{"formula": "low quartz (silica)", "xc": "HSE06+D3(BJ)", "calculated band gap [eV]": 7.7, "lab value": "band gap 9.0 eV (quartz, approximate)"}
{"formula": "MnAu", "sg": "Pm-3m", "case": "with the lattice vectors of NiMn", "xc": "DFT (PBEsol)", "calculated band gap [eV]": 0.0, "lab value": "unstrained MnAu (phase not stated): band gap 0 eV (metallic, no gap)"}
{"formula": "ordered CdSe0.25S0.75", "sg": "P4/mmm", "xc": "DFT (PBEsol)", "calculated band gap [eV]": 0.0}
{"formula": "Hf2Zr2C3N", "sg": "R3m", "case": "+2% uniaxial strain along [0001]", "xc": "AM05", "calculated band gap [eV]": 0.0}
{"formula": "MnCd3Te4", "sg": "Pmm2", "case": "ε_biax = +3% in the (001) plane", "xc": "B3LYP", "calculated band gap [eV]": 1.9}
{"formula": "Nb2Zr2CN3", "sg": "I4/mmm", "case": "at a pressure of 10 GPa", "xc": "DFT (r2SCAN)", "calculated band gap [eV]": 0.0}
{"formula": "cesium germanium iodide (CsGeI3)", "sg": "Pm-3m", "case": "with the lattice vectors of CsSnI3", "xc": "PBE0", "calculated band gap [eV]": 2.1, "lab value": "unstrained CsGeI3 (R3m): band gap 1.74 eV (300 K, band-edge photoluminescence peak)"}
{"formula": "Ca3BN3", "sg": "P4/mmm", "case": "under uniaxial strain of +2.25% in the [100] direction", "xc": "DFT (LDA)", "calculated band gap [eV]": 0.4}
{"formula": "SiSn", "sg": "F-43m", "xc": "GW (G0W0@PBE)", "calculated band gap [eV]": 0.9}
{"formula": "magnesium tin nitride (MgSnN2)", "sg": "P3m1", "xc": "r²SCAN+D3(BJ)", "remark": "doubtful: so small a gap may close between the k-points", "calculated band gap [eV]": 0.0, "lab value": "MgSnN2 (alloy, Fm-3m): band gap 2.3 eV"}
{"formula": "ordered Mg0.5Cd0.5Se0.75Te0.25", "sg": "P3m1", "xc": "HSE06@PBE", "calculated band gap [eV]": 1.8}
{"formula": "GeSi2N4", "sg": "P21/m", "case": "under uniaxial strain of +1% in the [001] direction", "xc": "DFT (LDA)", "calculated band gap [eV]": 3.4}